Calculated properties

| Compound | Space group | System | Method | Remark | Result | measured |
|---|---|---|---|---|---|---|
| LiMnO$_4$P | Pnma, no. 62 | - | B3LYP | - | formation enthalpy -2.47 eV per atom | - |
| B$_4$Fe$_3$GdO$_{12}$ | R32, no. 155 | - | r²SCAN+D3 | - | orientation-averaged shear modulus G 56.5 GPa; isotropic Young's modulus 154 GPa; ν$_{iso}$ 0.359; second-order elastic constant C$_{11}$ 335 GPa; second-order elastic constant C$_{12}$ 192 GPa; second-order elastic constant C$_{13}$ 112 GPa | - |
| ISbSe | Pnma, no. 62 | on the r2SCAN+rVV10 structure | mTASK | - | calculated smallest valence-to-conduction band separation at the same k-point 2.31 eV | - |
| alpha-ThSi2-type LaSi$_2$ | I4$_1$/amd, no. 141 | - | AM05 | - | volume per atom 20.9 Å³ per atom | - |
| NaCl-type SeYb | - | - | rev-vdW-DF2 | - | cell length a 5.796 Å | a = 5.93 Å |
| CsDyTe$_3$Zn | Cmcm, no. 63 | - | r²SCAN0 | 4f levels left out | calculated smallest valence-to-conduction band separation at the same k-point 3.04 eV | band gap = 2.12 eV (orthorhombic, approximate) |
| portlandite (CaH$_2$O$_2$) | - | - | BLYP | - | formation enthalpy -1.94 eV per atom | formation enthalpy = -235.8 kcal/mol, or -2.045 eV/atom (portlandite, 298 K) |
| pyrite-type MnS$_2$ | - | - | optB86b-vdW | - | volume per atom 13.9 Å³ per atom | volume = 18.76 Å³/atom (diffraction) |
| SrMn2As2 | P-3m1 | - | revPBE+D3 | - | volume per atom 21.3 Å³ per atom | - |
| half-Heusler TiCoSb | F-43m | - | AM05 | - | magnetic moment per atom 0.00 μB/atom | - |
| kagome Fe$_3$Sn$_2$ | - | - | HSE06+D3 | - | spin moment per Fe atom 2.97 μ_B | ordered moment = 2.02 μB (rhombohedral, for Fe, 4.2 K) |
| D03 Fe$_3$Ga | - | - | HSE06+D3 | - | volume per atom 12.4 Å³ per atom | Fe3Ga (Pm-3m): volume = 12.67 Å³/atom (diffraction) |
| CaTa4O11 | P6322 | - | PBEsol | - | cell length a 6.205 Å; cell length c 12.302 Å | a = 6.23, c = 12.22 Å (calciotantite) |
| Nb$_2$S$_{11}$Tl$_4$ | P$\bar{1}$, no. 2 | - | optB86b-vdW | - | formation enthalpy -0.60 eV per atom | - |
| roquesite (CuInS$_2$) | - | - | r2SCAN | - | cell length a 5.521 Å; cell length c 11.132 Å | a = 5.528, c = 11.08 Å (chalcopyrite, 298 K) |
| alpha-BiFeO$_3$ | - | - | PBE+D3 | - | spin moment per Fe atom 3.46 μ_B | ordered moment = 3.8 μB (for Fe, approximate) |
| Cs$_2$Se$_8$Sn$_3$Zn | P2$_1$2$_1$2$_1$, no. 19 | - | HSE06+D3 | - | cell length a 7.750 Å; b-axis lattice constant 12.279 Å; cell length c 18.190 Å | a = 7.815, b = 12.653, c = 18.375 Å (293 K, diffraction, on the paper's own axes) |
| rock-salt RbCl | Fm-3m | - | PBEsol | - | volume per atom 35.0 Å³ per atom | volume = 35.63 Å³/atom (diffraction) |
| scheelite-type O$_4$PbW | I4$_1$/a, no. 88 | - | SCAN | - | calculated energy gap 3.67 eV | optical gap = 4.2 eV (room-temperature reflectance maximum) |
| scheelite-type GeO$_4$Zr | - | - | HSEsol | - | orientation-averaged shear modulus G 105 GPa; isotropic Young's modulus 275 GPa; ν$_{iso}$ 0.313; second-order elastic constant C$_{11}$ 449 GPa; second-order elastic constant C$_{12}$ 192 GPa; second-order elastic constant C$_{13}$ 151 GPa | - |
| Cu$_3$KS$_2$ | C2/m, no. 12 | - | vdW-DF3-opt2 | - | cell length a 14.516 Å; b-axis lattice constant 3.874 Å; cell length c 8.175 Å; lattice angle β 113.38 degrees | a = 14.773, b = 3.946, c = 8.182 Å (single crystal, X-ray diffraction, on the paper's own axes) |
| N$_6$Sr | Fddd, no. 70 | - | r²SCAN+D4 | - | ε(0) 6.2 | static permittivity = 8.3 |
| AuHf$_2$ | I4/mmm, no. 139 | - | AM05 | - | cell length a 3.204 Å; cell length c 11.549 Å | a = 3.231, c = 11.606 Å (X-ray powder diffraction) |
| columbite MgNb$_2$O$_6$ | - | - | r²SCAN0 | - | formation enthalpy -3.03 eV per atom | formation enthalpy = -2576 kJ/mol (powder, DSC heat of reaction of MgO with Nb2O5) |